DFT results

Q: What does revTPSS give for LaAu [Pnma, No. 62]?
A: The atomic volume is 26.9 Å³/atom.

Experiment gives LaCu2 (P6/mmm) a volume of 20.76 Å³/atom (diffraction).
Task: estimate the PET-MAD (a learned potential that was trained on r2SCAN), at its own relaxed structure and not DFT's result for LaCu2 [P6/mmm].
Answer: atomic volume 20.4 Å³/atom

Task: estimate the revTPSS result for Hg₃AsS₄Br [P6₃mc, No. 186].
Answer: atomic volume 25.9 Å³/atom

Measurements on ScNi (Pm-3m) find a volume of 15.94 Å³/atom (diffraction).
Q: What does BEEF-vdW give for ScNi [Pm-3m, No. 221]?
A: The atomic volume is 16.0 Å³/atom.

As measured, MnTe2 (Pa-3) has a volume of 27.89 Å³/atom (diffraction).
Task: estimate the optB86b-vdW result for pyrite-type MnTe₂.
Answer: atomic volume 23.2 Å³/atom

In experiments on Cd3As2 (I41/acd), the volume is 25.36 Å³/atom (100 K, diffraction).
Q: What does revTPSS give for alpha-Cd₃As₂ [I4₁/acd, No. 142]?
A: The atomic volume is 25.5 Å³/atom.

Experiment gives Cu3PS4 (Pmn21) a volume of 17.52 Å³/atom (diffraction).
Task: estimate the PBE result for enargite-type Cu₃PS₄.
Answer: atomic volume 17.6 Å³/atom

Experiment gives CuCrO2 (R-3m) a volume of 10.91 Å³/atom (diffraction).
Q: What does r²SCAN give for CuCrO₂ [R-3m, No. 166]?
A: The atomic volume is 10.8 Å³/atom.